DFT results

DFT (LDA) run on L12 Ni₃Ti (remark: doubtful: it includes the strain energy of another functional's geometry) finished: ΔH_f = -0.50 eV per atom [observed: Ni3Ti (P63/mmc): formation enthalpy -169 kJ/mol (by direct synthesis calorimetry)]
PET-MAD-S 1.6 (machine-learned potential) run on C₆PbSi₅ [Cm, no. 8] finished: Voigt–Reuss–Hill shear modulus = 145.8 GPa, VRH Young's modulus = 349.9 GPa, highest Gamma-point phonon wavenumber of the calculated cell = 876.3 1/cm, Voigt-Reuss-Hill Poisson ratio ν_VRH = 0.200, polycrystalline longitudinal sound velocity = 8.784 km/s, transverse acoustic velocity v_T in polycrystalline form = 5.380 km/s
DFT (LDA) run on CrSe₈Ta₃, Cl at the Se position (site 3 of 4) in a sheet, site fraction 1/24 (remark: doubtful) finished: energy of substitution = -1.10 eV
DFT-r2SCAN run on alpha-CsPbI3 [Pm-3m] finished: electron effective mass m* = 0.18 m_e